Calculated properties

## Pr2Al5Si in Amm2, #38
r²SCAN results
atomic volume: 20.9 A^3/atom

## La2NiSn4 in Amm2, #38
r²SCAN results
total magnetic moment per atom: 0.00 μB/atom

## Mn5FeC3 in P21, #4
r²SCAN results
formation energy from the elements: -0.03 eV per atom

## K2NiO3 in C2/c
r²SCAN results
mass density: 3.45 g/cm^3
signed distance to the hull of all other phases (positive above): 33 meV atom⁻¹
cohesive energy: 3.74 eV per atom

## LaCrO3 in Im-3, #204
r2SCAN+U results
formation energy from the elements: -3.18 eV per atom
observed: LaCrO3 (Pnma): formation enthalpy -1536 kJ/mol (298.15 K, from solid-state cell emf measured at 875-1175 K)

## CsCdCl3 in P4/mmm, #123
r2SCAN+rVV10 results
minimum optical phonon frequency at q = 0: -45 cm⁻¹
max. Gamma-point phonon frequency (incl. LO/TO splitting): 336 cm⁻¹

## Lu2Al2C3 in R-3m, #166
r2SCAN+D3 results
total magnetic moment per atom: 0.00 μB/atom

## CaVO3 in P-1, #2
r2SCAN+U results
formation energy from the elements: -2.94 eV per atom

## YNi4B in Imma, #74
r²SCAN results
formation energy from the elements: -0.45 eV per atom

## Na2ZnGeO4 in I-4, #82
r2SCAN+rVV10 results
total magnetic moment per atom: 0.00 μB/atom

## Hf2Al in I4/mcm, #140
r²SCAN results
total magnetic moment per atom: 0.00 μB/atom

## Rb4Cu2Cd5S8 in P-42m, #111
r²SCAN results
mass density: 4.41 g/cm^3
signed distance to the hull of all other phases (positive above): 70 meV atom⁻¹
cohesive energy: 2.97 eV per atom